Computed values

ScHfPS₂ (P3m1, trigonal), (01-13)-oriented surface by DFT-r2SCAN -> surface energy 0.6 J m-2
PdPt4S5 (Cccm), temperature: 300 by Boltzmann equation in r²SCAN -> κ_l,avg at T = 300 K (r²SCAN) 40.7 W/(m K), lowest principal lattice thermal conductivity at 300 K from the phonon Boltzmann equation with r2SCAN force constants 32.07 W/(m K), ratio of largest to smallest principal lattice thermal conductivity at 300 K from the phonon Boltzmann equation at the r²SCAN level 1.41, average phonon linewidth-to-frequency ratio at 300 K from the Boltzmann transport equation with r2SCAN 0.30 %, r2SCAN BTE coherent share of κ_lat at 300 K 1.00 %
LiCaAlBi₂ (P2/m, monoclinic) by DFT-HSE06 -> formation energy from the elements -0.6 eV per atom
HfN (P6₃/mmc, hexagonal) by DFT-PBEsol -> bulk modulus B_0 282 GPa; vs observed: HfN (Fm-3m): bulk modulus 260 GPa
BePO₂N (Cc, monoclinic), temperature: 300 by DFT-r2SCAN -> largest principal value of the r2SCAN BTE lattice thermal conductivity tensor at 300 K 59.89 W/(m K), directionally averaged lattice thermal conductivity κ_l at 300 K for a monoisotopic composition (Peierls–Boltzmann equation, r2SCAN) 52.40 W/(m K), relative weight of four-phonon processes in the scattering of heat-conducting phonons at 300 K (r2SCAN Boltzmann transport) 7.0 %, mean free path above which phonons carry half of the heat at 300 K (Boltzmann transport, r²SCAN) 124.4 nm, lattice thermal conductivity along the a axis at 300 K from the Boltzmann transport equation with r2SCAN 53.00 W/(m K), κ_lat,b (300 K, BTE, r2SCAN) 47.36 W/(m K)
MgIn₂SnAs₄ (I-42m, tetragonal) by r²SCAN+rVV10 -> largest principal value of the r2SCAN BTE lattice thermal conductivity tensor at 300 K 12.66 W/(m K), increase in lattice thermal conductivity on isotopic purification at 300 K (dispersion-corrected r2SCAN) 0.8 %
La2MoO6 (I41/acd) by derived from AMSET without the carriers' screening of phonons (r²SCAN's bands fitted to HSE06's, with spin-orbit coupling), and from the phonons' Boltzmann equation (r²SCAN) -> maximum n-type thermoelectric figure of merit at 900 K (κ_L scaled from 300 K) 0.060
Sr₃Cr₂O₅ (Immm, orthorhombic), temperature: 300 by Boltzmann equation in the hybrid HSE06 -> mean phonon Γ/ω (HSE06, 300 K) 1.9 %, relative coherence contribution to the lattice thermal conductivity at 300 K (BTE, HSE06) 4.84 %
ScRh₂In (Fm-3m, cubic), spin-orbit: if heavy by DFT-r2SCAN -> r2SCAN electron-phonon resistivity at 300 K in the lowest-resistivity direction, including any SOC correction 8.64 μΩ·cm, resistivity anisotropy ρ_max/ρ_min (r2SCAN, with any spin-orbit correction) 1.00, r2SCAN Ziman electron-phonon resistivity at 77 K, SOC-corrected where applicable 1.29 μΩ·cm, (1/ρ)(dρ/dT) of the phonon-limited resistivity at 300 K in r2SCAN with any SOC correction 0.365 % per K, τ_Drude (300 K, r2SCAN, SOC-corrected where applicable) 57.6 fs, plasma energy ħω_p (r2SCAN) 3.14 eV
chalcopyrite InGaP₂, bands: hse06, direction: fastest, kelvin: 300, field: 100, length: 50, height: 0.17 by ensemble Monte Carlo (on r²SCAN's valleys corrected by HSE06, with an input set by hand) (remark: with an input chosen by hand) -> Monte Carlo electron mobility along the field 3300 cm2/V·s
LiNi₃ (Pm-3m, cubic) by DFT-r2SCAN -> crystal density 7.22 g/cm3, ΔE vs. competing phases 70 meV/atom, E_coh 3.81 eV per atom, total density of states (TDOS) at E_F 0.60 per eV per atom
Cu₂AuGa₈ (P4/mmm, tetragonal), (102)-oriented surface by DFT-r2SCAN -> surface energy 0.8 J m-2
Mg₃Cd₅Se₁₆ (P1, triclinic), temperature: 300 by derived from AMSET without the carriers' screening of phonons (r²SCAN's bands fitted to HSE06's, with spin-orbit coupling), and from the phonons' Boltzmann equation (r²SCAN+rVV10) -> peak p-type ZT at 600 K with the lattice thermal conductivity scaled from 300 K 0.8
A-type Sc₂O₃ by r²SCAN, harmonic -> lowest optical phonon frequency ω_opt(Γ) in r2SCAN (< 0 if imaginary) 189 cm^-1, largest vibrational wavenumber at the Brillouin-zone centre (r2SCAN, LO shift omitted) 561 cm^-1, lowest phonon frequency at cell-doubling wave vectors from r2SCAN (negative values denote imaginary modes) 66 cm^-1, largest imaginary phonon frequency (r2SCAN, given as negative, 0 if none) 0 cm^-1, maximum phonon frequency (r2SCAN) 755 cm^-1, mean phonon wavenumber at the r²SCAN level 363 cm^-1; vs observed: Sc2O3 (Ia-3): highest zone-centre phonon 669 cm⁻¹ (powder, Raman)
LaY₇O₁₂ (C2/c, monoclinic), (110)-oriented surface by DFT-r2SCAN -> surface energy 1.2 J m-2
Cu2ZnTiTe4 (P31), temperature: 900, bands: hse06, carriers: holes, doping: 19 by r²SCAN's bands fitted to HSE06's (with spin-orbit coupling) -> input bandgap (HSE06+SOC) 1.86 eV
KAgTe (P63/mmc) by r²SCAN+rVV10 -> crystal density 4.95 g/cm3, ΔE vs. competing phases -32 meV/atom, E_coh 2.94 eV per atom
FeCrO₃ (R3c, rhombohedral), (11-23)-oriented surface by r²SCAN+U (remark: may be polar) -> surface energy 1.9 J m-2
ilmenite-type TiSnO3 (R-3) by r²SCANh, of the electrons alone, at long wavelengths -> birefringence δ 0.189, refraction index 2.207
CaTe₂ (Pa-3, cubic) by r²SCAN+rVV10 -> crystal density 4.61 g/cm3, ΔE vs. competing phases 86 meV/atom, E_coh 3.61 eV per atom
CuSbS₂ (C2/c, monoclinic) by r²SCAN+rVV10 -> formation energy from the elements -0.3 eV per atom; vs observed: CuSbS2 (Pnma): formation enthalpy -127 kJ/mol (at 298 K, by electromotive force measurements)
V2IrC (R-3m) by DFT-r2SCAN -> average volume per atom 11 A^3/atom
Gd₂GeO₅ (P2₁/c, monoclinic) by DFT-r2SCAN -> mean free path above which phonons carry half of the heat at 300 K (Boltzmann transport, r²SCAN) 15.4 nm, relative weight of four-phonon processes in the scattering of heat-conducting phonons at 300 K (r2SCAN Boltzmann transport) 10.6 %
LiCo4GaO8 (F-43m) by r²SCAN+U -> crystal density 5.73 g/cm3, ΔE vs. competing phases -32 meV/atom